DFT results

At the r2SCAN+rVV10 level, BSe in Fm-3m shows a V/N of 12.9 Å3/atom. According to PBEsol, CoEuP2Rh4 in Immm has a V/N of 14.5 Å3/atom. According to TPSS, quaternary Heusler MnRhCoSn in F-43m has a V/N of 14.3 Å3/atom. At the MACE-MPA-0+D3(BJ) (machine-learned potential) level, CrCs4S4 in I-42m shows a V/N of 36.3 Å3/atom. At the LDA level, CFN in I4mm shows a V/N of 14.3 Å3/atom. At the HSE06+D3 level, GaS in R-3m (+2.4% uniaxial strain along [11-20]) shows a V/N of 22.1 Å3/atom. In the lab, unstrained GaS (P63/mmc) shows a volume of 21.57 Å³/atom (diffraction). At the PBEsol level, Pb3Zn2Te5 in Cm shows a V/N of 31.9 Å3/atom. At the MACE-MPA-0 (machine-learned potential) level, As2Nb in C2/m (started as C2) shows a V/N of 18.1 Å3/atom. In experiments on As2Nb (C2/m), the volume is 18.01 Å³/atom (295 K, diffraction). According to r2SCAN+D3(BJ), Ti2Pt3S3Se7 in P3m1 has a V/N of 20.9 Å3/atom. According to PBEsol, MgSSeSn in P2/m (at 9 GPa) has a V/N of 19.9 Å3/atom. At the LDA level, VAu5Ag2 in I4/mmm shows a V/N of 16.1 Å3/atom. According to PBEsol, Ti2PtCuAl2 in P-6m2 has a V/N of 14.7 Å3/atom. According to HSE06, antiperovskite Sc3InN in Pm-3m (at 3 GPa) has a V/N of 17.2 Å3/atom. Measurements on Sc3InN (Pm-3m) at ambient pressure find a volume of 17.60 Å³/atom (diffraction). At the rev-vdW-DF2 level, Bi2MgTe4 in R-3m shows a V/N of 32.4 Å3/atom. At the optPBE-vdW level, VPt7 in Fm-3m (at 8 GPa) shows a V/N of 15.1 Å3/atom. According to PBEsol, BaGd2S3 in C2/m has a V/N of 23.9 Å3/atom. At the HSE06 level, Ag3Ti5 in P4/mmm (remark: doubtful) shows a V/N of 17.2 Å3/atom. At the PET-OMat-S (machine-learned potential) level, Mg3MnO4 in Pmmm (-0.8% biaxial strain in the (010) plane) shows a V/N of 10.0 Å3/atom. According to rev-vdW-DF2, AlInS2 in Ima2 has a V/N of 23.8 Å3/atom. According to PET-MAD-S 1.6 (machine-learned potential), GaHgSe2 in I4/mcm (at 2 GPa) has a V/N of 23.1 Å3/atom. At the r2SCAN+D3(BJ) level, C24H15BiF6O8S8 in P-1 shows a V/N of 11.3 Å3/atom. At the MEAM (force field) level, Fe4Co3 in I4/mmm (at 12 GPa) shows a V/N of 11.1 Å3/atom. At the PET-MAD-S 1.6 (machine-learned potential) level, S2Te2Y3 in C2/m shows a V/N of 30.1 Å3/atom. According to PBEsol, H8Ni3O12P2 in P21/c has a V/N of 8.1 Å3/atom. At the r2SCAN level, Fe6In2Pb3Sn in Imm2 (at 9 GPa) (remark: not the ground state) shows a V/N of 17.7 Å3/atom. At the PBEsol level, SSeZn2 in Cm (+0.5% uniaxial strain along [100]) shows a V/N of 20.8 Å3/atom. According to LDA, CaSe4Sr3 in Pm-3m has a V/N of 28.0 Å3/atom. According to r2SCAN, AlCl4Cs2F4Sc in I4/mmm has a V/N of 22.4 Å3/atom. At the r2SCAN level, TiMo4 in C2/m (+3% biaxial strain in the (010) plane) shows a V/N of 16.2 Å3/atom. At the r2SCAN level, CuInTe2 in Pmn21 shows a V/N of 30.5 Å3/atom. When CuInTe2 (I-42d) is measured, the volume is 29.33 Å³/atom (diffraction). According to r2SCAN, Zr4Ag3Pt5Sn4 in P-43m has a V/N of 18.7 Å3/atom. At the rVV10 level, C4H20B4Cl2N2O6 in P-1 shows a V/N of 9.4 Å3/atom.